* Nb4Ta4Mn4MgO24 (P1): HSE06 (on a learned potential's structures, which DFT didn't relax again where its forces were small, with any size correction from that potential's own relaxations, and in HSE06's lattice) lowest barrier to long-range interstitial Cu migration with the HSE06 hybrid functional 0.21 eV
* MnFeAu2 (I4/mmm): r2SCAN ρ 13.22 g/cm³, energy relative to competing phases 149 meV/atom, cohesion energy 3.74 eV per atom, electronic density of states at the Fermi level N(E_F) 0.44 per eV per atom
* Ga2SrSe4 (Fddd), As dopant on a Se site: the study of a defect (r2SCAN, along one configuration coordinate) room-temperature linewidth of the acceptor emission band 0.40 eV, Huang–Rhys parameter S of the defect center 30.3
* RhPt3Sb4 (P-3m1), (10-10) surface: r2SCAN work function φ 4.6 eV
* CaCuP (P63/mmc), (10-13) surface: r2SCAN surface energy 1.1 J/m^2
* Be2GeSiAs4 (I-4): HSE06 computed band gap 1.2 eV
* Hf8C3N4 (C2/m), (001) surface: r2SCAN non-dissociative H2O adsorption energy with the r2SCAN functional -0.79 eV
* GaZnCuSrSe2S2 (P3_1): r2SCAN mean atomic volume 23 Å3/atom
* schafarzikite-type ZnSb2O4: r2SCAN+rVV10 net magnetic moment μ 0.0 μB per atom
* BiBa2KI2 (P4/mmm): r2SCAN+rVV10 ρ 5.39 g/cm³, energy relative to competing phases 98 meV/atom, cohesion energy 3.32 eV per atom
* TaNaRbNCl4 (Ama2): r2SCAN+rVV10 mean atomic volume 24 Å3/atom
* pyrochlore Lu2Ge2O7 (Fd-3m): r2SCAN+rVV10 net magnetic moment μ 0.0 μB per atom
* Os3Nd2SrSi9 (Cm), (021) surface: r2SCAN surface energy 1.4 J/m^2
* V3CrC4 (Pm-3m), interstitial H: r2SCAN (remark: in a cell of 16 atoms) E_b of one added H atom -1.58 eV, effective volume of one added hydrogen atom 3.5 Å3
* Ge3As4 (P-43m): HSE06 computed band gap 0.6 eV
* Os3AlSi2 (P-3m1), (10-12) surface: r2SCAN work function φ 5.1 eV
* TbLiSe2 (R-3m): r2SCAN (remark: 4f levels left out) computed band gap 1.9 eV
* BaKSiTe3 (C2/m), (001) surface: r2SCAN (remark: may be polar) surface energy 0.5 J/m^2
* Sn3Sc2Br12 (P2_1/m): r2SCAN elastic shear modulus 4 GPa, E 11 GPa
* InZnPdRh (F-43m): r2SCAN+rVV10 mean atomic volume 15 Å3/atom
* HfNbBC (Cmcm): r2SCAN B_0 252 GPa
* defect chalcopyrite Al2CdSe4 (I-4), (100) surface: r2SCAN+rVV10 surface energy 0.7 J/m^2
* GeS (Pmmn): the study of doping limits (r2SCAN+rVV10, against HSE06's band edges) p-type pinning energy relative to the VBM -0.41 eV, upper limit of the Fermi level under n-type doping, measured down from the CBM -0.34 eV
* Sn2CuAs3 (Cc): r2SCAN+rVV10 formation energy per atom -0.1 eV per atom
* Ru2ScSi2 (I4/mmm): r2SCAN formation energy per atom -0.8 eV per atom
* RhEr2Si3 (P6_3/mmc): r2SCAN mean atomic volume 18 Å3/atom [experimental value: volume 18.42 Å³/atom (diffraction)]
* In4GeTe4 (I-43m): r2SCAN+rVV10 B_0 26 GPa
* Pt2IrNi3 (C2/m): r2SCAN formation energy per atom -0.1 eV per atom
* Al2In4O9 (Cmcm): the study of doping limits (r2SCAN, against HSE06's band edges) upper limit of the Fermi level under n-type doping, measured down from the CBM -1.14 eV
* OsRu3Zr2Si2 (R3m): r2SCAN mean atomic volume 15 Å3/atom
* MoSi (P4/nmm): r2SCAN formation energy per atom -0.4 eV per atom
* ThLiO2 (R-3m): r2SCAN ρ 8.17 g/cm³, energy relative to competing phases 517 meV/atom, cohesion energy 5.93 eV per atom, electronic density of states at the Fermi level N(E_F) 0.11 per eV per atom